[HSE06@PBE] trigonal ordered HfSe₁.₅S₀.₅ (P-3m1): calculated band gap = 1.10 eV; vs measured: HfSe1.5S0.5 (alloy, P-3m1): band gap = 1.35 eV (300 K, optical absorption edge)
[DFT (PBEsol)] rhombohedral Li₂TaPO₆ (R3): lattice parameter a = 4.914 angstrom, lattice parameter c = 12.72 angstrom
[r2SCAN+D3(BJ)-ATM] trigonal ZnSiN₂ (zinc silicon nitride) (P3m1): average volume per atom = 10.4 Å³ per atom
[PW91] β-gallium oxide (C2/m), (100) slab, t_film = 18.2 Å: E_vac − E_CBM = 5.11 eV; vs measured: electron affinity = 4 eV (single crystal, (100) face, photoemission spectroscopy)
[DFT (r2SCAN)] CdO (P42/mnm): lattice parameter a = 6.088 angstrom, lattice parameter c = 3.664 angstrom, density ρ = 6.281 g/cm³, average nearest-neighbor distance ⟨d_NN⟩ = 2.163 angstrom, shortest interatomic distance = 2.163 angstrom; vs measured: CdO (Fm-3m): density = 8 g/cm³
[DFT (PBE)] monoclinic YAl₄GaN₆ (C2): density ρ = 4.943 g/cm³, average nearest-neighbor distance ⟨d_NN⟩ = 2.023 angstrom, lattice parameter a = 5.225 angstrom, unit-cell parameter b = 9.114 angstrom, lattice parameter c = 5.228 angstrom, β angle of the conventional unit cell = 108.9 deg
[DFT (PBEsol)] rhombohedral AlB₃SbAs₃ (R3m): average volume per atom = 17.0 Å³ per atom
[DFT (PBEsol)] orthorhombic MgGeO₂ (Pnma), (001) slab, t_film = 5.0 Å: valence band maximum below the vacuum level = 5.98 eV
[DFT (PBE)] TaNbRu2 (P4/mmm), (110) surface, 8.7 Å film: work function φ = 4.64 eV
[PBE+D3(BJ)] orthorhombic ordered Mg₀.₅Cd₀.₅S₀.₇₅Se₀.₂₅ (Cmmm), neutral point defect Oᵢ, in-plane biaxial strain of -1%, (010)-oriented ({001} in the tetragonal setting), supercell size 32 atoms: calculated largest E_g near the Fermi energy = 0.863 eV, calculated HOMO-LUMO energy gap ΔE_HL = 0.863 eV
[WC] tetragonal Ti₄CN₃ (P4/mmm), (110) slab, t_film = 4.2 Å (remark: doubtful: it includes the strain energy of another functional's geometry): γ_surf = 1.77 J/m^2
[optB88-vdW] tetragonal ordered W₀.₅Mo₀.₅GeSi (P4mm), neutral point defect V_{Si} (next to 5 Ge, 4 Mo and 1 W), 24-atom cell, chemical potentials of the pure elements (remark: doubtful: it includes the strain energy of another functional's geometry): ΔE_f = 1.30 eV
[DFT (PBE)] rhombohedral Li₅Bi (R32), (10-10) slab, t_film = 7.6 Å: average nearest-neighbor distance ⟨d_NN⟩ = 2.811 angstrom, slab thickness between the outermost nuclei = 6.910 angstrom, shortest interatomic distance = 2.563 angstrom
[PET-MAD-S 1.6 (machine-learned potential)] Sc2In (P63/mmc), (10-10) surface, 8.6 Å film: γ_surf = 1.39 J/m^2
[DFT (PBE)] Ni4As3Se5 (R3), Al substituting for Ni (next to 3 As and 3 Se), 1 in 8: DOS near E_F (about ±0.4 eV) = 0.490 states/eV per atom
[PET-MAD-S 1.6 (machine-learned potential)] trigonal ordered Hg₀.₅Zn₀.₅S₀.₅Se₀.₅ (P3m1): average volume per atom = 24.3 Å³ per atom
[hybrid DFT (HSE06)] SrCaPBr (P4/mmm), (110) surface, 6.1 Å film: calculated direct band gap = 1.734 eV
[DFT (PBE)] orthorhombic ordered PbHf₀.₅Ti₀.₅O₃ (Pmm2), point defect Cl_{O} (next to 1 Hf and 1 Ti), x_Cl = 8.33% (remark: doubtful: the moment doesn't fit the electron count, so bands are partly filled on this k-mesh): net magnetic moment of the simulation cell (spin only) = 0.863 Bohr magnetons, largest single-site spin moment (m_max) = 0.600 Bohr magnetons
[DFT (LDA)] tetragonal TaNbWC₃ (I4mm), (110) slab, t_film = 4.4 Å: average nearest-neighbor distance ⟨d_NN⟩ = 2.093 angstrom, slab thickness between the outermost nuclei = 2.285 angstrom, shortest interatomic distance = 2.047 angstrom
[rev-vdW-DF2] CdCl2-type cobalt chloride, atomically thin sheet, N = 4 layers: cleavage energy = 0.24 J/m^2
[PET-MAD-S 1.6 (machine-learned potential)] SnGe (F-43m), (110) surface, 6.6 Å film, hydrogen-capped: surface energy referenced to the bulk and molecular H₂ = 0.530 J/m^2
[DFT (PBE)] monoclinic ordered W₀.₄Mo₀.₆ (C2/m), (100) slab, t_film = 12.8 Å: DOS near E_F (about ±0.2 eV) = 0.731 states/eV per atom
[hybrid DFT (HSE06)] hexagonal Na₃Cl₂Br (P-6m2), (11-20) slab, t_film = 6.0 Å: E_vac − E_CBM = 1.95 eV
[DFT (r2SCAN)] SnGeS3Se (P1), Br substituting for S (site 1 of 3), 1 in 18: substitution energy E_sub = 0.52 eV
[DFT (PBE)] hexagonal MoSiC₂ (P6₃mc), neutral point defect V_{Mo}, 32-atom cell, chemical potentials of the pure elements: ΔE_f = 2.36 eV
[SevenNet-l3i5 (machine-learned potential)] trigonal ordered MgS₀.₇₅Te₀.₂₅ (P3m1), point defect I_{Te}, 1 out of 4: substitution energy E_sub = -0.32 eV
[DFT (PBEsol)] TiAl3-type Pd₃In (I4/mmm) (remark: doubtful): DOS near E_F (about ±0.2 eV) = 0.422 states/eV per atom
[BLYP] tetragonal BeZn₃O₄ (I-42m), neutral point defect V_{Zn} (site 1 of 2), 32-atom cell, chemical potentials of the pure elements (remark: doubtful: it includes the strain energy of another functional's geometry): ΔE_f = 4.51 eV
[DFT (PBEsol)] AlB2-type scandium diboride (P6/mmm), (11-20) slab, t_film = 7.8 Å: DOS near E_F (about ±0.2 eV) = 0.356 states/eV per atom
[DFT (PBE)] Pb5S4Se (C2/m), (010) surface, 8.6 Å film: γ_surf = 0.23 J/m^2
[PBEsol+D3(BJ)] trigonal ordered InSe₀.₅S₀.₅ (P3m1), atomically thin sheet, N = 2 layers: valence band maximum below the vacuum level = 5.83 eV
[DFT (LDA)] Pd2Ni5 (C2/m), (100) surface, 4.0 Å film: DOS near E_F (about ±0.2 eV) = 2.163 states/eV per atom, spin polarization ratio near the Fermi energy = -80.25 %, largest single-site spin moment (m_max) = 0.836 Bohr magnetons